First-principles data

With GGA-PBEsol, we obtain for Ag2RaSiS4 in I-42m a mh* (harmonic average over directions) of 0.537 m0, a shear modulus (VRH average) of 16.12 GPa, a modulus of elasticity (Hill average) of 44.16 GPa, a stiffness matrix element C11 of 85.07 GPa and a stiffness matrix element C12 of 72.34 GPa.
With SevenNet-l3i5 (machine-learned potential), we obtain for CaMgGa2 in Fm-3m an isotropic aggregate VP of 4.428 km s⁻¹, a transverse elastic wave velocity in the polycrystal of 2.253 km s⁻¹ and a Debye temperature ΘD from the average sound velocity of 271.1 K.
With HLE17, we obtain for Mg3CdS4 in P-43m a theoretical energy gap of 3.76 eV.
Calculations on Ti2Rh in I4/mmm (biaxially strained by -0.5% in the (100) plane) with SCAN+rVV10 yield an average DOS within approximately ±0.2 eV of the Fermi level of 0.414 states/eV per atom, an average Fermi velocity of 4.379 10⁵ m/s, a strain energy Es of 0.743 meV/atom and an average in-plane stress (tensile positive) of -1.634 GPa.
Calculations on BaPb2SrO4 in Cmmm with HSE06 yield a highest zone-center phonon frequency of the computed cell of 417.1 cm⁻¹.
Calculations on 2H-gold with EAM (force field) yield a V/N of 17.0 Å3/atom. When Au (P63/mmc) is measured, the volume is 17.77 Å³/atom (diffraction).
Calculations on ScAs3Te6 in R3m with HSE06+D3(BJ) yield a theoretical energy gap of 0.66 eV.
With GGA-PBEsol, we obtain for Co4HfGa3 in Im-3m an average DOS within approximately ±0.4 eV of the Fermi level of 0.659 states/eV per atom, a spin polarization near EF of 7.71 %, a shear modulus (VRH average) of 63.53 GPa, a modulus of elasticity (Hill average) of 171.2 GPa, a highest zone-center phonon frequency of the computed cell of 267.3 cm⁻¹ and a largest local magnetic moment (spin contribution) of 0.245 μB.
With GGA-PBEsol, we obtain for Ba4Ge2SeS7 in P1 (remark: without LO-TO splitting) a highest-frequency Γ mode without LO–TO splitting of 396 cm⁻¹.
With r²SCAN, we obtain for Fe2Ni3Au in P4/mmm (remark: doubtful: it relaxed to a cell whose proportions differ from the given one's by over 8%) a V/N of 12.3 Å3/atom.
Calculations on LaAgCdSb2 in P3m1 with DD-r2SCANH yield a theoretical energy gap of 0.69 eV.
With SevenNet-l3i5 (machine-learned potential), we obtain for YNi2Cu4 in I4/mmm a V/N of 13.8 Å3/atom.
Calculations on BaCoS2O8 in C2/m with HSE06 yield a unit-cell parameter a of 8.364 Å, a unit-cell edge length b of 5.220 Å, a cell length c of 7.849 Å, a density ρ of 3.777 g/cm^3, an average distance from each atom to its closest neighbor of 1.621 Å and a conventional unit cell angle β of 94.93 deg.
Calculations on InSnSb in P3m1 (-1.5% uniaxial strain along [0001]) with r²SCAN yield a unit-cell parameter a of 4.357 Å, a cell length c of 5.362 Å, a density ρ of 6.692 g/cm^3, an average distance from each atom to its closest neighbor of 3.022 Å, a smallest first-neighbour distance of tin of 2.983 Å and a first-shell Sn bond distance (max.) of 3.180 Å.
Calculations on Ta3OsRu2Fe3Zn3 in Imm2 with HSE06 (remark: doubtful) yield an enthalpy of formation of -0.13 eV atom⁻¹.
Calculations on Ga2BP3 in I-4m2 (on the lattice of Al2BP3) with HSE06 yield a theoretical energy gap of 1.51 eV.
Calculations on Sr2Fe2OS2Cl2 in I4/mmm (+1% uniaxial strain along [001]) with MACE-MPA-0 (machine-learned potential) yield a V/N of 20.9 Å3/atom.
Calculations on TiNbMoPt in F-43m with AM05 yield a V/N of 15.7 Å3/atom.
With PET-MAD-S 1.6 (machine-learned potential), we obtain for enargite-type copper thiophosphate (biaxially strained by -1.6% in the (001) plane) a strain energy Es of 4.881 meV/atom and an average in-plane stress (tensile positive) of -2.838 GPa.
Calculations on Ti6AlSn in P4/mmm with r²SCAN yield a density ρ of 5.227 g/cm^3, an average distance from each atom to its closest neighbor of 2.851 Å, a unit-cell parameter a of 4.037 Å, a cell length c of 8.437 Å and a mean bond length between the Ti site and its 12 nearest neighbours of 2.898 Å.
Calculations on MgHgZn2Te4 in P-4m2 with PET-OMAD-S+D3(BJ) (machine-learned potential) yield an enthalpy of formation of -0.34 eV atom⁻¹.
Calculations on Cs2KAlCl6 in Fm-3m with HSE06 yield a theoretical direct band gap of 6.105 eV.
Calculations on CuZn2Ga in Pmm2 with OFR2 yield an average DOS within approximately ±0.2 eV of the Fermi level of 0.226 states/eV per atom and an average Fermi velocity of 9.878 10⁵ m/s.
With r²SCAN, we obtain for YAgSi in P-6m2 (remark: without LO-TO splitting) a highest-frequency Γ mode without LO–TO splitting of 306 cm⁻¹.